Computed values

GGA-PBEsol predicts that WPbSe$_4$ (space group I4$_1$/a) (remark: doubtful: the gap is so narrow that the bands may be inverted) has a hole mass (harmonic mean over directions) of 0.566 m_e.
GGA-PBEsol predicts that Nb$_2$Ta$_2$CN$_3$ (space group I4/mmm) (+3% equibiaxial strain in (001), other strain components zero) has a density of states within about 0.2 eV of the Fermi level of 0.482 states/eV per atom, an energy relative to the unstrained cell of 46.67 meV/atom and a mean in-plane stress, positive in tension of 21.95 GPa.
SevenNet-0 (machine-learned potential) predicts that ZnBeSe$_2$ (space group I$\bar{4}$2d) has a formation energy of -0.7 eV per atom.
HSE gives AlInPSb (space group Pmm2) a theoretical band gap of 0.7 eV.
SevenNet-l3i5 (machine-learned potential) predicts that Ta$_2$LiCsO$_6$ (space group R3m) (remark: without LO-TO splitting) has a highest zone-center phonon of 863 cm⁻¹.
PBE+D3(BJ) predicts that berndtite (SnS$_2$) (space group P$\bar{3}$m1) has a lowest optical phonon at the zone centre (negative if imaginary) of 200.0 cm⁻¹ and a mean electronic relative permittivity of 8.066. Experimentally, SnS2 (P-3m1) has an electronic permittivity of 7.6 (in the basal plane).
rev-vdW-DF2 predicts that NbSTe (space group P3m1) (P3m1 ordered phase, 20% dissimilar pairs) (remark: doubtful: it includes the strain energy of another functional's geometry) has a formation energy of -0.8 eV per atom.
HSE06@PBE predicts that cubic LaOF (space group F$\bar{4}$3m) has a theoretical band gap of 7.1 eV.
non-SCC DFTB (tight binding) gives orthorhombic tridymite (SiO$_2$) (space group C222$_1$) (ε$_{biax}$ = -0.75% in the (001) plane) a volume of 14 Å³ per atom. In the lab, unstrained SiO2 (C2221) shows a volume of 15.08 Å³/atom (diffraction).
GGA-PBE predicts that perovskite ZnNaF$_3$ (ε$_{biax}$ = +1.5% in the (001) plane) has a theoretical smallest direct gap of 3.820 eV.
revPBE+D3(BJ) gives In4Sb3As (space group P-43m) (remark: doubtful: it includes the strain energy of another functional's geometry) a formation energy of 0.0 eV per atom.
GGA-PBE predicts that NaTiNCl (space group R3m) (remark: doubtful) has a density of states within about 0.2 eV of the Fermi level of 0.290 states/eV per atom and a spin polarisation near the Fermi level of 57.77 %.
GGA-PBE predicts that SnCs$_2$GeCl$_6$ (space group P4/m) (remark: doubtful: it includes the strain energy of another functional's geometry) has a formation energy of -1.4 eV per atom.
GGA-PBE predicts that Ni2GeSi (space group Pmn21) (-2.4% uniaxial strain along [100]) has a longest distance from Ni to its first shell of neighbours of 2.936 Å and a mean transverse strain of 1.102 %.
RPBE predicts that VRb$_2$CS (space group P$\bar{6}$m2) has a magnetic moment of 0.3 μB per atom.
r²SCAN predicts that GaSb (space group I$\bar{4}$m2) (at 1 GPa) has a lattice constant a of 5.440 Å, a lattice constant c of 3.115 Å, a density of 6.899 g/cm³, a mean distance to the nearest neighbour of 2.829 Å, a shortest distance from Ga to its first shell of neighbours of 2.829 Å and a longest distance from Ga to its first shell of neighbours of 3.115 Å. In experiments on GaSb (F-43m) at ambient pressure, the density is 5.619 g/cm³ (single crystal, 293 K).
DFT-LDA predicts that alpha-NiS (space group P63/mmc) (+1.2% biaxial strain in the (0001) plane) has a density of states within about 0.2 eV of the Fermi level of 0.630 states/eV per atom, a mean Fermi velocity of 3.630 10⁵ m/s, an energy relative to the unstrained cell of 3.090 meV/atom and a mean in-plane stress, positive in tension of 3.280 GPa.
RPBE predicts that Hf$_2$SrBaO$_6$ (space group P4/mmm) (ε$_{biax}$ = +1.6% in the (110) plane) has a theoretical band gap of 3.5 eV.
GGA-PBE predicts that Cr4Tl13Sb4 (space group I-4m2) has a formation energy of 0.2 eV per atom.
GGA-PBE gives V$_2$Sc$_2$GeSi (space group P4mm) a density of states within about 0.2 eV of the Fermi level of 0.890 states/eV per atom, a spin polarisation near the Fermi level of 6.17 % and a largest spin moment on one atom of 0.175 μB.
DFT-LDA predicts that WTiZrC (space group P$\bar{6}$m2) has a volume of 14 Å³ per atom.
GW (G₀W₀@LDA) predicts that γ-In2S3 (space group P-3m1) (+2% biaxial strain in the (0001) plane) has a theoretical band gap of 1.1 eV. Experiment gives In2S3 (γ, P-3m1) an optical gap of 1.44 eV (300 K, Sb-doped, absorption).
RPBE predicts that SnBi$_2$CaO$_6$ (space group R$\bar{3}$) has an electron effective mass of 0.59 electron masses.
PET-OMAD-S (machine-learned potential) predicts that ZrHfGe$_2$O$_8$ (space group P422) (ε$_{biax}$ = +2.4% in the (001) plane) has an energy relative to the unstrained cell of 14.90 meV/atom and a mean in-plane stress, positive in tension of 9.523 GPa.
GGA-PBEsol gives AlGa$_2$InO$_6$ (space group R3) (remark: doubtful) a hole mass (harmonic mean over directions) of 1.477 m_e.
DFT-LDA gives SnO$_2$ (space group P6$_2$22) a formation energy of -1.5 eV per atom. As measured, SnO2 (rutile, P42/mnm) has a formation enthalpy of -138.8 kcal/mol.
GGA-PBE predicts that SnWO5 (space group Pmn21) has a lattice constant a of 3.817 Å, a lattice constant b of 3.893 Å, a lattice constant c of 13.66 Å, a density of 6.259 g/cm³, a mean distance to the nearest neighbour of 1.900 Å and a shortest distance from O to its first shell of neighbours of 1.788 Å.
SevenNet-0 (machine-learned potential) predicts that BiMg$_2$ (space group P6/mmm) (remark: doubtful: it relaxed to a cell whose proportions differ from the given one's by over 8%) has a volume of 26 Å³ per atom.
PBE+D3(BJ) predicts that AuNaCs$_2$Cl$_6$ (space group I4/mmm) has a formation energy of -1.4 eV per atom.
DFT-LDA gives Zr$_2$Si$_3$C$_4$Ge (space group R3m) a volume of 13 Å³ per atom.
GGA-PBEsol gives Hf$_2$InLiO$_6$ (space group Pmm2) (at 6 GPa) a lattice constant a of 3.508 Å, a lattice constant b of 7.910 Å, a lattice constant c of 4.740 Å, a density of 7.256 g/cm³, a mean distance to the nearest neighbour of 1.987 Å and a shortest distance from O to its first shell of neighbours of 1.921 Å.
GGA-PBEsol gives a sheet of WSSe (+3% biaxial strain in its plane) (remark: doubtful) an electron affinity of 3.8 eV.